Simulation summary

KNa2 (space group P63/mmc), neutral Na interstitial, 36-atom cell
functional: AM05
N(E) within ~0.4 eV of EF: 0.583 states/eV per atom

BaYPd2Ga2 (space group P-3m1), (11-20) surface, 9.0 Å film
functional: SCAN+rVV10
calculated bandgap energy: 0.0 eV

ordered Cs0.5Rb0.5BrF (space group I4mm, tetragonal), (1 0 0) facet, d_slab = 8.3 Å
functional: r²SCAN+SOC
CBM depth below vacuum: 2.8 eV

ScInS2 (space group P63/mmc), (11-20) surface, 3.7 Å film
functional: HSEsol
calculated direct band gap: 3.064 eV

InGa4PSb4 (space group R3m), (11-20) surface, 4.3 Å film
functional: BLYP
CBM depth below vacuum: 3.3 eV

ZnBeS2 (space group Pmn21, orthorhombic)
functional: PET-OMat-S (machine-learned potential)
heat of formation: -0.9 eV/atom

BaLa2ZnO5 (space group I4/mcm), Sr substituting for Ba, 1 in 4
functional: SG4
calculated largest gap near EF: 3.111 eV
calculated energy gap between occupied and unoccupied states: 3.111 eV
experiment: BaLa2ZnO5 (I4/mcm): optical gap = 4.7 eV (roughly, from a Tauc plot for an indirect gap, at an unstated temperature, by diffuse reflectance, on a powder)

Mn2WSi (space group P4/mmm, tetragonal), neutral V(Si), 32-atom simulation cell, with respect to the elemental phases
functional: OFR2
remark: doubtful: it includes the strain energy of another functional's geometry
formation energy E_f: 4.0 eV

Pd3Pt (space group I4/mmm, tetragonal), neutral V(Pd) (site 1 of 2), 32-atom supercell, Pd-rich conditions
functional: SevenNet-l3i5 (machine-learned potential)
formation energy E_f: 1.1 eV

CoTl3Cl5 (space group I4/mcm, tetragonal), Rb(Tl) (8-fold site), 1 out of 12
functional: B3PW91
calculated largest gap near EF: 3.847 eV
calculated energy gap between occupied and unoccupied states: 3.847 eV
total spin moment ms of the cell: 12 μ_B
maximum local spin moment: 2.600 μ_B

Ca2YAu2AgIn3 (space group Amm2), (010) surface, 20.3 Å film
functional: r²SCAN+SOC
remark: doubtful: it includes the strain energy of another functional's geometry
γ_surf: 1.0 J m⁻²

InGa4As2Sb3 (space group R3m), Se substituting for Sb (site 3 of 3), 1 in 9
functional: LDA
remark: doubtful: it includes the strain energy of another functional's geometry
ΔE_sub: 0.0 eV